Computed values

With PET-MAD-S 1.6 (machine-learned potential), we obtain for Zr5Ge3 (P63/mcm, hexagonal) (under biaxial strain of +2% in the (0001) plane) a volume per atom of 20.5 Å³ per atom. With BEEF-vdW, we obtain for SnZn3CdO6 (R3m, rhombohedral) (+2.25% shear, axes [1-100] and [0001]) a ΔE vs. the undeformed cell of 0.659 meV atom⁻¹ and a σ_shear of 0.728 GPa. With DFT-r2SCAN, we obtain for Ba3La6CoCu2 (P-31m) (P-31m order with 33% unlike pairs) a density of states within about 0.4 eV of the Fermi energy of 1.487 states/eV per atom and an energy relative to the P-31m ordering with 67% unlike pairs of 11.16 meV atom⁻¹. Calculations on Y3Mg5 (I4/mmm, tetragonal) with DFT-r2SCAN yield a calculated E_gap of 0.00 eV. Calculations on Rh2I5Br (Cm) with DD-r2SCANH+SOC yield a calculated Eg^dir of 1.946 eV. With PET-OMat-S (machine-learned potential), we obtain for NiPdPt2Sc4 (R-3m, rhombohedral) a volume per atom of 17.5 Å³ per atom. Calculations on MgMoN2 (P63/mmc) (+4.5% shear strain between [11-20] and [0001]) with DFT-HSE06 yield a calculated Eg^dir of 2.425 eV, a median photon energy of the optical transitions of 6.240 eV, a ΔE vs. the undeformed cell of 11.24 meV atom⁻¹ and a σ_shear of 8.386 GPa. With AM05, we obtain for Ag2PtY3 (P4/mmm, tetragonal) (remark: doubtful: it includes the strain energy of another functional's geometry) a ΔHf of -0.60 eV per atom. Calculations on Zn4FePt5 (P4/mmm, tetragonal) with PBEsol+DMFT yield a largest long-lived d-shell local moment in the paramagnetic state of 2.810 μ_B and a largest equal-time local magnetic moment of any d shell of 2.959 μ_B. In the lab, IrSi (Pnma) shows a volume of 13.99 Å³/atom (diffraction). Calculations on IrSi (P21/c) with DFT-HSE06 yield a volume per atom of 13.6 Å³ per atom. With DFT-PBEsol, we obtain for NaSe (Cmce, orthorhombic) a calculated Eg^dir of 1.009 eV. With SevenNet-0 (machine-learned potential), we obtain for ZnRhF6 (P-3) a volume per atom of 13.4 Å³ per atom. With DFT (LDA), we obtain for Hg3Sn2Se2Te3 (C2/m, monoclinic) a density of states within about 0.2 eV of the Fermi energy of 0.328 states/eV per atom. With MACE-MPA-0 (machine-learned potential), we obtain for Sr3B2O6 (R-3c) a ΔHf of -3.02 eV per atom. With PET-MAD-S 1.6 (machine-learned potential), we obtain for Mg3BN3 (P4/mmm, tetragonal) a Hill shear modulus of 54.33 GPa, a VRH Young's modulus of 141.3 GPa, an elastic modulus C11 of 276.2 GPa, an elastic modulus C12 of 25.33 GPa, an elastic modulus C13 of 42.03 GPa and an elastic modulus C33 of 294.4 GPa. With r2SCAN+rVV10, we obtain for Pd3MnZr4 (P4/mmm, tetragonal) a ΔHf of -0.47 eV per atom. With CHGNet 0.3.0 (machine-learned potential), we obtain for L12 Pt3Cr (+3% biaxial strain parallel to (110), zero out-of-plane strain) a ΔE vs. the undeformed cell of 35.61 meV atom⁻¹ and a mean in-plane stress σ∥ (positive = tensile) of 11.71 GPa. Calculations on Al5NbTi6 (Cmmm, orthorhombic) (under biaxial strain of +2.4% in the (010) plane) with optB88-vdW yield a density of states within about 0.4 eV of the Fermi energy of 0.924 states/eV per atom. Calculations on Ca2Al2S5 (P-3m1) with MN12-SX yield a CBM effective mass of 0.32 m_0. With DFT-PBEsol, we obtain for CdFr4P2 (R-3m, rhombohedral) an elastic modulus C33 of 30.89 GPa, an elastic modulus C44 of 4.62 GPa, a Poisson's ratio (Voigt–Reuss–Hill average) of 0.306, a vL (polycrystal) of 1.974 km/s, a polycrystalline shear wave velocity of 1.043 km/s and a ΘD (elastic) of 97.53 K. Calculations on RhCo4RuMoTa (Amm2, orthorhombic) (uniaxial [100] strain of +3%, laterally clamped) with DFT-r2SCAN yield a mean distance to the closest neighbouring atom of 2.534 angstrom, a minimum first-shell coordination distance d_min of Mo of 2.547 angstrom and a distance from molybdenum to the furthest atom in its first coordination sphere of 2.683 angstrom. Experiment gives unstrained PdCo (phase not stated) a saturation moment per atom of 1.16 μB. Calculations on PdCo (Pmma, orthorhombic) (under biaxial strain of +3% in the (001) plane) with PBEsol+SOC yield a net magnetization of 1.12 μ_B/atom. With PET-OMat-S (machine-learned potential), we obtain for TaNbMn2Cr2 (Imm2) a volume per atom of 13.6 Å³ per atom. Experimentally, unstrained IF5 (C2/c) has a density of 3.75 g/cm³ (273 K). With HSE06+D3, we obtain for IF5 (Cmc21, orthorhombic) (under biaxial strain of +3% in the (001) plane) an a of 6.854 angstrom, a cell parameter along the b axis of 7.385 angstrom, a length of lattice vector c of 8.397 angstrom, a mass per unit volume of 3.468 g/cm3, a mean distance to the closest neighbouring atom of 1.863 angstrom and a minimum first-shell coordination distance d_min of F of 1.816 angstrom.